{"compound": "BiCmCl6", "space_group": "C2, monoclinic", "method": "r2SCAN+rVV10", "calculated electronic band gap Eg with SOC included [eV]": 3.01}
{"compound": "SnS1−xTex (x = 0.1)", "space_group": "Pnma, orthorhombic", "system": "random solid solution", "method": "HSE", "calculated electronic band gap Eg with SOC included [eV]": 1.13, "calculated Eg^dir [eV]": 1.45}
{"compound": "UPS", "space_group": "P4/nmm, tetragonal", "method": "r²SCAN", "calculated electronic band gap Eg with SOC included [eV]": 0.00, "measured": "band gap 0 eV (a metal, no gap)"}
{"compound": "MgTixGe1−xO3 (x = 0.375)", "space_group": "R-3, rhombohedral", "system": "random solid solution", "method": "HSE", "calculated electronic band gap Eg with SOC included [eV]": 5.34}
{"compound": "Ag0.1Cu0.9AlO2", "space_group": "R-3m", "system": "random alloy", "method": "HSE", "calculated electronic band gap Eg with SOC included [eV]": 3.35}
{"compound": "MoSe1.485Te0.515", "space_group": "R3m", "system": "random alloy", "method": "HSE", "calculated electronic band gap Eg with SOC included [eV]": 1.37, "calculated Eg^dir [eV]": 1.76, "calculated bandgap bowing coefficient b [eV]": -0.09}
{"compound": "ZnSnxSi1−xP2 (x = 0.75)", "space_group": "I-42d, tetragonal", "system": "random solid solution", "method": "HSE", "calculated electronic band gap Eg with SOC included [eV]": 1.92, "calculated Eg^dir [eV]": 2.02, "calculated bandgap bowing coefficient b [eV]": 0.44}
{"compound": "AgAl0.233Sc0.767O2", "space_group": "R-3m", "system": "random alloy", "method": "HSE", "calculated electronic band gap Eg with SOC included [eV]": 3.33}